DFT results

Formula, Space group, Case, Method, Remark, Result, measured
tetragonal In4AlP2As3, I-4m2, "(100) facet, 8.4 Å thick film", PBE+D3, -, EA 3.90 eV, -
tetragonal hafnium germanate, I41/a, "(001) facet, 10.6 Å thick film", LDA, doubtful: it includes the strain energy of another functional's geometry, γ_surf 1.57 J/m2, -
rhombohedral silver chromium disulfide, R3m, with -2% equibiaxial strain applied parallel to (0001), PBEsol0, -, theoretical widest band gap in the vicinity of the Fermi level 2.368 eV; theoretical electronic gap between occupied and empty levels 2.368 eV; largest local spin magnetic moment μ_spin 2.745 Bohr magnetons, "unstrained AgCrS2 (R3m): ordered moment = 2.66 μB (for Cr, 1.5 K, neutron powder diffraction)"
monoclinic Ti3NbSi8, Cm, "Mn_Ti (site 1 of 2), site fraction 1/6", PBE, -, substitution energy E_sub 1.87 eV, -
trigonal WTiMoS6, P3m1, "As_S (site 5 of 6), 4.17% As doping", rev-vdW-DF2, -, DOS within ~0.4 eV of E_F 0.312 states/eV per atom, -
NiSb2, Pnnm, "(010) surface, 6.4 Å film", r²SCAN, -, DOS within ~0.2 eV of E_F 0.840 states/eV per atom, -
tetragonal KNiFeAs2, I-4m2, "(100) facet, 3.8 Å thick film", PBE, doubtful, γ_surf 0.89 J/m2, -
orthorhombic BPC2, P2221, -, PET-OMat-S (machine-learned potential), -, ΔH_f 0.19 eV atom⁻¹, -